Calculated properties

| Formula | Space group | Case | measured | Method | Remark | Electron effective mass [m_e] |
|---|---|---|---|---|---|---|
| ordered In0.5Ga0.5S | - | 2D form, -1% biaxial strain in its plane | - | DFT (PBE) | - | 0.22 |
| InLiS2 | P3m1 | - | - | DFT (PBE) | - | 0.19 |
| CaFCl | P4/nmm | -1.5% biaxial strain in the (001) plane | - | DFT (PBE) | - | 0.72 |
| AlGaInP3 | P3m1 | +0.75% biaxial strain in the (11-20) plane | - | PBE+D3(BJ) | - | 0.20 |
| MgS2Sr | P4/mmm | - | - | DFT (PBEsol) | - | 0.19 |
| AlB3N4 | Imm2 | at 4.5 GPa | - | GLLB-SC | - | 0.68 |
| ordered GaSe0.75S0.25 | P3m1 | +2.4% shear strain between [11-20] and [0001] | - | rev-vdW-DF2 | - | 0.13 |
| cubic perovskite O3PbSn | Pm-3m | - | - | DFT (PBEsol) | - | 0.24 |
| KAu3S2 | C2/m | - | - | DFT (PBE) | - | 0.37 |
| γ-MgH2 | Pbcn | +2% biaxial strain in the (001) plane | - | DFT (PBEsol) | - | 0.41 |
| ordered In0.5Ga0.5Se0.25Te0.75 | Fmm2 | +3% biaxial strain in the (100) plane | - | DFT (r2SCAN) | - | 0.21 |
| PbSe8Ta2Zr | Cm | - | - | DFT (PBE) | doubtful: the gap is so narrow that the bands may be inverted | 0.35 |
| YSc6InN8 | Pmm2 | +0.75% biaxial strain in the (001) plane | - | DFT (PBE) | - | 0.28 |
| PbFCl-type BaFI | - | - | - | DFT (LDA) | - | 0.44 |
| ordered W0.25Mo0.75S2 | Imm2 | +1.5% biaxial strain in the (010) plane | - | GFN1-xTB (tight binding) | - | 0.77 |
| defect chalcopyrite CdGa2Se4 | I-4 | +0.75% biaxial strain in the (110) plane | unstrained CdGa2Se4 (I-4): electron mass 0.14 m_e (single crystal, 13 K, analysis of measured exciton spectra) | DFT (r2SCAN) | - | 0.17 |
| defect chalcopyrite CdIn2Te4 | - | +1.6% uniaxial strain along [001] | unstrained CdIn2Te4 (I-4): electron mass 0.15 m_e (approximate, thermoelectric power) | DFT (PBE) | - | 0.09 |
| BaTeF6 | Fdd2 | - | - | DFT (PBEsol) | - | 3.42 |
| CoO6P2 | P42/mnm | - | - | PBE+U | - | 0.44 |
| Cs2O12SrV4 | P4/mmm | -3% uniaxial strain along [001] | - | GLLB-SC | - | 3.08 |
| Ge3N8Zr3 | R3 | +2% biaxial strain in the (0001) plane, other dimensions held | - | GLLB-SC | - | 0.76 |
| BiSbSe3 | Cc | +2% biaxial strain in the (100) plane | - | DFT (r2SCAN) | - | 0.34 |
| hexagonal La2O3 | - | +0.8% biaxial strain in the (0001) plane | - | DFT (r2SCAN) | - | 1.26 |
| BiHf2LiO6 | Fm-3m | - | - | DFT (PBEsol) | doubtful | 0.25 |
| Al3InP4 | P-43m | +0.5% biaxial strain in the (001) plane | - | DFT (PBE) | - | 0.46 |
| Pb5S2Se2Te | I-4m2 | - | - | SCAN | - | 0.57 |
| LaSb5O12 | R-3m | -2.4% biaxial strain in the (0001) plane | - | revPBE | - | 0.97 |
| Ca2O6SbTa | I4/m | at 2 GPa | - | r2SCAN+D3(BJ) | - | 0.57 |
| AuO2Sc | P63/mmc | +3% biaxial strain in the (0001) plane | - | GLLB-SC | - | 0.71 |
| O6PbSrTiZr | Pmm2 | +3% uniaxial strain along [001], other dimensions held | - | DFT (PBE) | doubtful | 0.89 |
| NaLiCl2 | P4/mmm | - | - | DFT (r2SCAN) | - | 0.43 |
| BGaP2 | P3m1 | - | - | revPBE | - | 0.32 |